Calculated properties

PBE+D3(BJ) predicts that substitutional bromine on the selenium site (Br_Se) (site 2 of 6) in BiSb₃Se₆ in R3m (4.17% Br) has a cell parameter a of 4.073 angstrom, a length of lattice vector c of 56.40 angstrom, a mean dopant-site bond length (CN = 3) of 2.976 angstrom and a change in average atomic volume of 1.303 %.
Experimentally, ZnSnSb2 (I-42d) has a = 6.273, c = 12.546 Å (chalcopyrite, 298 K). LDA predicts that ZnSnSb2 in I-42d has a cell parameter a of 6.220 angstrom and a length of lattice vector c of 12.50 angstrom.
PBEsol predicts that BaSrTi₂O₆ in R3m has a cell parameter a of 5.570 angstrom and a length of lattice vector c of 13.68 angstrom.
r2SCAN predicts that YLuGe₂O₇ in C2 has a cell parameter a of 6.948 angstrom, a lattice constant b of 9.070 angstrom, a length of lattice vector c of 4.948 angstrom, a theoretical density of 5.676 g/cm³, a mean NN distance of 1.837 angstrom and an angle between the a and c axes of the conventional cell of 102.1 degrees.
PBEsol predicts that substitutional bromine on the tellurium site (Br_Te) in B1 PbTe (1 in 16) has a cell parameter a of 6.445 angstrom, a mean dopant-site bond length (CN = 6) of 3.289 angstrom and a change in average atomic volume of -0.014 %.
PBEsol gives substitutional boron on the nitrogen site (B_N) in Ti₂Mo₂CN in I4̄m2 (1 in 5) a cell parameter a of 4.218 angstrom, a length of lattice vector c of 8.447 angstrom, a mean dopant-site bond length (CN = 6) of 2.143 angstrom and a change in average atomic volume of 1.189 %.
PBE gives substitutional manganese on the silver site (Mn_Ag) in L1₂-ordered AgPt₃ (1 in 8) a cell parameter a of 3.988 angstrom, a mean dopant-site bond length (CN = 12) of 2.781 angstrom and a change in average atomic volume of -0.612 %.
LDA predicts that substitutional chlorine on the oxygen site (Cl_O) in B1 SrO (1 in 16) has a cell parameter a of 5.103 angstrom, a mean dopant-site bond length (CN = 6) of 2.736 angstrom and a change in average atomic volume of 2.623 %.
PBE+D3(BJ) predicts that substitutional antimony on the selenium site (Sb_Se) (site 3 of 4) in ordered In₀.₂₅Ga₀.₇₅Se in P3m1 (under -1% of biaxial strain in the (0001) plane, 25% Sb) has a cell parameter a of 3.795 angstrom, a length of lattice vector c of 16.74 angstrom, a mean dopant-site bond length (CN = 3) of 2.902 angstrom and a change in average atomic volume of 3.568 %.
In experiments on MgSiN2 (Pna21), a = 5.271, b = 6.469, c = 4.984 Å (10 K, time-of-flight neutron powder diffraction, on the paper's own axes) and the density is 3140 kg/m³ (ceramic, 300 K). PBEsol gives β-NaFeO2-type MgSiN₂ a cell parameter a of 5.278 angstrom, a lattice constant b of 6.473 angstrom, a length of lattice vector c of 4.996 angstrom, a theoretical density of 3.129 g/cm³, a mean NN distance of 1.827 angstrom and a shortest interatomic distance of 1.738 angstrom.
PBE+D3(BJ) gives substitutional arsenic on the selenium site (As_Se) (site 4 of 6) in WMo₂Se₆ in Cm (1 in 18) a cell parameter a of 12.57 angstrom, a lattice constant b of 3.295 angstrom, a length of lattice vector c of 9.817 angstrom, a mean dopant-site bond length (CN = 3) of 2.547 angstrom and a change in average atomic volume of -1.251 %.
PBEsol gives B substituting for Si (site 1 of 15) in GeSi15 in P3m1 (1 in 45) a cell parameter a of 3.810 angstrom, a length of lattice vector c of 25.27 angstrom, a mean dopant-site bond length (CN = 4) of 2.067 angstrom and a change in average atomic volume of -1.961 %.
PBEsol gives In₂GaN₂As in P3m1 a cell parameter a of 3.583 angstrom, a length of lattice vector c of 9.437 angstrom, a theoretical density of 6.367 g/cm³, a mean NN distance of 2.149 angstrom and a shortest interatomic distance of 1.945 angstrom.
LDA predicts that ordered Mg₀.₅Zn₀.₅O in R3̄m has a cell parameter a of 2.973 angstrom and a length of lattice vector c of 14.44 angstrom.
r2SCAN predicts that ScCu₂GaO₄ in P3̄m1 has a cell parameter a of 3.092 angstrom, a length of lattice vector c of 11.41 angstrom, a theoretical density of 5.375 g/cm³, a mean NN distance of 1.888 angstrom and a shortest interatomic distance of 1.826 angstrom.
PBE+D3(BJ) predicts that substitutional antimony on the tellurium site (Sb_Te) (next to 3 Re) in ReMoS₂Te₂ in P3m1 (1 in 8) has a cell parameter a of 3.283 angstrom, a length of lattice vector c of 12.85 angstrom, a mean dopant-site bond length (CN = 3) of 2.801 angstrom and a change in average atomic volume of -0.149 %.